DFT results

DFT-r2SCAN gives CdPdAu6 (I4/mmm) a lattice parameter along the a axis of 4.083 angstrom, a unit-cell edge length c of 16.68 angstrom, a theoretical density of 16.72 g cm⁻³ and an average nearest-neighbor distance of 2.888 angstrom. MACE-MPA-0 (machine-learned potential) predicts that Ba3Ti2S6 (I4/mmm) (+0.5% biaxial strain in the (001) plane) has a cell volume per atom of 26 Å^3/atom. When Ni3Sn4 (C2/m) is measured, the volume is 17.86 Å³/atom (diffraction). DFT-r2SCAN gives Ni3Sn4 (C2/m) a cell volume per atom of 18 Å^3/atom. In experiments on MgTe (zincblende, F-43m), the band gap is 3.4 eV (direct, low temperature). PBEsol+D3(BJ) predicts that MgTe (R3m) has a calculated minimum direct band gap of 2.539 eV. r2SCAN+SOC predicts that Ba2YO4 (I4/mmm) (on the lattice of Ba2InO4) has a DOS within ~0.2 eV of E_F of 1.011 states/eV per atom. SCAN predicts that Na4AgI5 (Immm) (remark: doubtful: it includes the strain energy of another functional's geometry) has a formation energy from the elements of -1.3 eV per atom. DFT (LDA) predicts that ordered Zr0.5Hf0.5N (R-3m) (on the lattice of YHfN2) has a DOS within ~0.2 eV of E_F of 0.332 states/eV per atom and a mean Fermi speed of 7.927 10⁵ m/s. When Pd (Fm-3m) is measured, the Poisson's ratio is 0.39 (polycrystal, 295 K) and the Debye temperature is 274 K (low-temperature value). When Pd (fcc, Fm-3m) is measured, the longitudinal speed of sound is 4540 m/s (293 K) and the transverse speed of sound is 1.9 km/s. DFT-PBEsol predicts that hcp Pd (P63/mmc) has an elastic constant C33 of 305.4 GPa, an elastic constant C44 of 33.43 GPa, a Hill-averaged Poisson ratio of 0.397, an aggregate compressional wave velocity V_P of 4.689 km/s, a v_t (polycrystal) of 1.935 km/s and a θ_D from elastic constants of 266.4 K. TM predicts that KLiTlTaSe4 (I222) has a formation energy from the elements of -0.9 eV per atom. MEAM (force field) gives Mn3FeNi2 (P4/mmm) (remark: doubtful: it relaxed to a cell whose proportions differ from the given one's by over 8%) a cell volume per atom of 12 Å^3/atom. DFT-HSE06 predicts that Pb4GeSn3 (Cmm2) (+3.6% uniaxial strain along [001], other dimensions held) has a DOS within ~0.2 eV of E_F of 0.139 states/eV per atom, an elastic strain energy of 7.579 meV/atom and a uniaxial stress (+ tensile, − compressive) of 1.752 GPa. PET-OMAD-S (machine-learned potential) predicts that BaSr2S3 (P-3m1) has a bulk modulus B of 47 GPa. DFT-HSE06 predicts that ordered ScTe0.5S0.5 (R3m) (remark: without LO-TO splitting) has a maximum zone-center phonon frequency (no LO-TO splitting) of 339 cm-1. DSH predicts that Mg3CdHg2Se6 (C2/m) (on the lattice of Mg3CdHg2S6) has a calculated minimum direct band gap of 2.397 eV. HSE12s predicts that In2AlGaN3As (Pm) has a DOS within ~0.4 eV of E_F of 0.074 states/eV per atom and a ΔH_mix relative to In2Al2N3As (Pm) and In2Ga2N3As (Pm) of -4.545 meV/atom. PET-OMAD-S (machine-learned potential) gives Mo3As2P (R32) an isotropic shear modulus μ (Hill approximation) of 95.21 GPa, a polycrystalline Young's modulus (Hill) of 245.7 GPa, a maximum zone-centre vibrational frequency of the computational cell of 352.1 cm-1, a ΔH_mix relative to MoP (P-6m2) and MoAs (P-6m2) of 15.04 meV/atom, a Hill-averaged Poisson ratio of 0.290 and an aggregate compressional wave velocity V_P of 6.145 km/s.